DFT results

As measured, SrY2O4 (Pnma) has a band gap of 6.1 eV (vacuum-ultraviolet reflectance).
Task: estimate the HSE result for strontium yttrate (SrY2O4) (Pnma, orthorhombic).
Answer: calculated band gap 5.3 eV

Q: What does HSE give for RbSbO2 (C2/c, monoclinic)?
A: The calculated band gap is 3.2 eV.

Q: What does HSE give for Zn3PICl2 (Pm)?
A: The calculated band gap is 2.9 eV.

Task: estimate the GGA-PBEsol result for PbNb2CF2 (P-3m1, trigonal).
Answer: calculated band gap 0.0 eV

Task: estimate the HSE result for K2Zr(BO3)2 (R-3m, rhombohedral).
Answer: calculated band gap 5.3 eV

Q: What does r²SCAN give for the lanthanum yttrium platinum silicide LaYPt2Si2 (P-6m2, hexagonal)?
A: The calculated band gap is 0.0 eV.

Q: What does HSE give for AlO(NO3) (P21/m, monoclinic)?
A: The calculated band gap is 5.1 eV.

Q: What does HSE give for Th2N2Se (P-3m1, trigonal)?
A: The calculated band gap is 2.3 eV.

Task: estimate the GGA-PBEsol result for Hg(IO3)2 (P3).
Answer: calculated band gap 2.6 eV

Q: What does HSE give for HfCuGeAs (P4/nmm)?
A: The calculated band gap is 0.0 eV.

Q: What does r²SCAN+rVV10 give for TeSeO4 (P21, monoclinic)?
A: The calculated band gap is 3.2 eV.

In the lab, Sr2SnO4 (Cmce) shows an optical gap of 4.6 eV (roughly, at an unstated temperature, by optical absorption).
Q: What does HSE give for Ruddlesden-Popper distrontium stannate (I4/mmm, tetragonal)?
A: The calculated band gap is 4.6 eV.

Q: What does DD-r²SCANH with spin-orbit coupling give for Sr2AsBr (R-3m, rhombohedral)?
A: The calculated band gap is 2.6 eV.

Q: What does DD-r²SCANH give for Ca(ClO2)2 (C2/m)?
A: The calculated band gap is 5.9 eV.

Task: estimate the HSE result for the gold scandium chloride Au3ScCl6 (R-3, rhombohedral).
Answer: calculated band gap 2.7 eV

Task: estimate the HSE result for KBiO2 (C2/c).
Answer: calculated band gap 2.6 eV